Volume, by material and method

### Yb8Tl3 (P-1)
| source | value | notes |
|---|---|---|
| r2SCAN | 30.47 Å³/atom | calculated |
| lab | 32.38 Å³/atom | diffraction |

### NdTa3O9 (P21/m)
| source | value | notes |
|---|---|---|
| r2SCAN+rVV10 | 11.95 Å³/atom | calculated |
| HSE06 | 12.88 Å³/atom | calculated |
| r2SCAN | 12.88 Å³/atom | calculated |
| lab | 12.79 Å³/atom | diffraction |

### ErCu3Fe4O12 (Im-3)
| source | value | notes |
|---|---|---|
| r2SCAN+U | 9.94 Å³/atom | calculated |
| lab | 9.77 Å³/atom | 300 K, diffraction |

### KAgCr2O7 (Pnma)
| source | value | notes |
|---|---|---|
| r2SCAN | 14.95 Å³/atom | calculated |
| lab | 15.38 Å³/atom | diffraction |

### C10H14N8NiO2 (C2/m)
| source | value | notes |
|---|---|---|
| r2SCAN+rVV10 | 9.98 Å³/atom | calculated |
| lab | 10.42 Å³/atom | 193 K, diffraction |

### CsNaNbOF5 (Pbcn)
| source | value | notes |
|---|---|---|
| r2SCAN | 17.19 Å³/atom | calculated |
| lab | 17.12 Å³/atom | 153 K, diffraction |

### Ni3MoO4(TeO3)2 (P212121)
| source | value | notes |
|---|---|---|
| r2SCAN+U | 13.95 Å³/atom | calculated |
| lab | 13.81 Å³/atom | 293 K, diffraction |

### TbCd2 (P6/mmm)
| source | value | notes |
|---|---|---|
| r2SCAN | 24.25 Å³/atom | calculated |
| PBE | 24.79 Å³/atom | calculated |
| lab | 23.96 Å³/atom | diffraction |